First-principles data

compound, space group, method, remark, atomic volume [Å3/atom], expt.
Ba2Sr2Se3Te, "I4/mmm, #139", HSE06, -, 35.7, -
lutetium scandium hafnium nitride Lu5ScHf2N8, "Immm, #71", PET-OMat-S (machine-learned potential), -, 12.6, -
lithium chloride LiCl, "P63/mmc, #194", r2SCAN, -, 16.4, LiCl (Fm-3m): volume 17.00 Å³/atom (diffraction)
ruthenium rhodium aluminum silicide RuRhAlSi, "F-43m, #216", r2SCAN, -, 12.7, -
HfTiZr2Co2Si4, "C222, #21", r2SCAN, -, 16.0, -
Si4C3Sn, "Cm, #8", GFN1-xTB (tight binding), -, 13.9, -
Sr6InAl, I4/mmm, PET-OMat-S (machine-learned potential), -, 43.7, -
Mo2S3Se, "P1, #1", rev-vdW-DF2, -, 18.5, -
strontium zirconium oxide SrZrO3, "Pmc21, #26", SevenNet-0 (machine-learned potential), -, 14.4, SrZrO3 (Pnma): volume 13.79 Å³/atom (diffraction)
Rb2SnBrCl5, I4mm, HSE06, -, 31.6, -
strontium calcium indium nitride Sr2Ca2In2N, "I41/amd, #141", PBEsol, -, 26.7, -
LaCoIr, Imma, HSE06, -, 17.2, -
monoclinic V6C5, "C2/m, #12", r2SCAN, -, 9.7, V6C5 (P3112): volume 9.79 Å³/atom (diffraction)
Ni3Ti-type TiPt3, -, MEAM (force field), -, 15.3, TiPt3 (P-3m1): volume 14.61 Å³/atom (diffraction)
Zr-Ag compound Zr5Ag, "P4/mmm, #123", PET-OMat-S (machine-learned potential), -, 22.2, -
aluminum gallium sulfide AlGaS3, "Cc, #9", SevenNet-0 (machine-learned potential), -, 25.2, -
Sr-Y-In compound SrY4In5, "P4/mmm, #123", PBEsol, -, 26.6, -
lanthanum zinc cadmium arsenide La4ZnCdAs8, "I-42m, #121", PET-MAD-S 1.6 (machine-learned potential), -, 24.6, -
H4MnSOCl2, "C2, #5", PET-OMat-S+D3(BJ) (machine-learned potential), -, 14.7, -
zinc-blende ScN, -, LDA, -, 13.8, ScN (Fm-3m): volume 10.94 Å³/atom (diffraction)
In-Ga-Bi compound InGa4Bi, "P6/mmm, #191", PET-OMat-S (machine-learned potential), doubtful: it relaxed to a cell whose proportions differ from the given one's by over 8%, 23.4, -
Hf3PtSe8, C2/m, HSE06+D3, -, 24.8, -
rhodium palladium platinum oxide Rh4Pd3PtO8, "R-3m, #166", r2SCAN, -, 12.0, -
Y-Sc-Ag compound Y2ScAg, "P4/mmm, #123", r2SCAN+rVV10, -, 26.3, -